Task: estimate the HSE06 result for the Mo(Zr) defect (site 2 of 2) in SrHfZr2N4 [R3m] (substituted fraction x = 1/8).
Answer: density of states within about 0.4 eV of the Fermi level 0.180 states/eV per atom

Task: estimate the GGA-PBEsol result for the Te(As) defect (site 1 of 2) in In6GaP5As2 [Cm] (substituted fraction x = 1/6).
Answer: computed gap between filled and empty levels 0.000 eV

Task: estimate the HISS result for ordered SnS0.5Te0.5 [Pmc21].
Answer: computed smallest direct gap 1.063 eV

Task: estimate the PBEsol+DMFT result for the Ag(Pd) defect in Pd2Sn4Sb [R-3m] (substituted fraction x = 1/8).
Answer: largest lasting moment of a d shell in the paramagnet 0.016 μB and largest instantaneous moment of a d shell 0.702 μB

Task: estimate the r2SCAN-L result for the (010) surface of Hf2Ni2GaBi [I-42d] (8.5 Å thick layer).
Answer: work function 3.97 eV

Task: estimate the HSE06 result for the (110) surface of Sc2TiZn3 [P4/mmm] (6.9 Å thick layer).
Answer: computed band gap 0.00 eV

Task: estimate the HSE06 result for a neutral Ni vacancy (site 1 of 2) in NbNi2 [P63/mmc] (36-atom cell, Ni-rich) (remark: doubtful: it includes the strain energy of another functional's geometry).
Answer: formation energy 1.27 eV

Task: estimate the r2SCAN+rVV10 result for a neutral O interstitial in Ba2ScTaO6 [P4/mmm] (40-atom cell, from the pure elements).
Answer: formation energy 0.78 eV

Q: What does r2SCAN+D3(BJ) give for a two-dimensional (2D) nanosheet of WMoS2Se2 [P2/m] (1-layer slab)?
A: The computed smallest direct gap is 1.730 eV.
Measurements on WMoS2Se2 (alloy, P63/mmc) find an optical gap of 1.74 eV (nanostructure, UV-Vis absorbance).

Task: estimate the GGA-PBEsol result for the V(Al)× defect in Au7CuAl2 [I4/mmm] (supercell size: 30 atoms).
Answer: density of states within about 0.4 eV of the Fermi level 0.332 states/eV per atom

Q: What does GGA-PBEsol give for the (100) surface of MgHg4STe4 [I-4m2] (9.1 Å thick layer)?
A: The surface energy is 0.19 J/m2.

Q: What does GGA-PBEsol give for the (10-10) surface of Ti2Al [P-62m] (4.3 Å thick layer)?
A: The density of states within about 0.2 eV of the Fermi level is 1.012 states/eV per atom.

Q: What does HSE06 give for the Si(Ga) defect in In2Ga2AlSb5 [I-4m2] (substituted fraction x = 1/6)?
A: The computed widest gap near the Fermi level is 0.470 eV and the computed gap between filled and empty levels is 0.000 eV.

Task: estimate the rVV10 result for Mo4ReS9Te [Cm].
Answer: density of states within about 0.4 eV of the Fermi level 0.495 states/eV per atom, spin polarisation near the Fermi level 4.13 % and largest spin moment on one atom 0.272 μB

Q: What does HSE06 give for Ni substituting for Pt (site 2 of 4) in Ti2Pt9Pd [P4/mmm] (1 in 18) (remark: doubtful: it includes the strain energy of another functional's geometry)?
A: The substitution energy is 0.58 eV.

Q: What does optPBE-vdW give for the (100) surface of SrLaNiO4 [I4mm] (9.5 Å thick layer) (remark: doubtful)?
A: The work function is 3.97 eV.

Q: What does r²SCAN give for the Mo(Hf)× defect in HfMoO4 [I41/amd] (supercell size: 24 atoms)?
A: The mean outward shift of the defect site's first shell of neighbours is -0.027 Å and the largest shift of a host atom is 0.028 Å.

Q: What does EAM (force field) give for ZrTaAg [P4/nmm]?
A: The volume is 19.5 Å³/atom.

Task: estimate the r²SCAN result for the (010) surface of ordered TlCl0.6Br0.4 [C2/m] (8.8 Å thick layer).
Answer: computed band gap 3.25 eV

Task: estimate the r2SCAN+SOC result for the Bi(Sb) defect in BaLaSb [I4/mmm] (substituted fraction x = 1/10).
Answer: density of states within about 0.4 eV of the Fermi level 1.056 states/eV per atom

Task: estimate the PET-OMat-S (machine-learned potential) result for FeIrPt6 [I4/mmm].
Answer: lowest optical phonon at the zone centre (negative if imaginary) 74.78 cm⁻¹

Q: What does HSE03 give for the Ge(Sn)× defect (site 1 of 4) in ordered Sn0.25Ge0.6875Si0.0625 [P3m1] (supercell size: 48 atoms)?
A: The density of states within about 0.4 eV of the Fermi level is 0.104 states/eV per atom.

Task: estimate the HSE06+D3 result for ordered GaSe0.75S0.25 [Pmc21].
Answer: computed band gap 2.07 eV

Task: estimate the r2SCAN+rVV10 result for the (100) surface of RbK2OsO4 [I-4m2] (6.3 Å thick layer).
Answer: largest spin moment on one atom 0.396 μB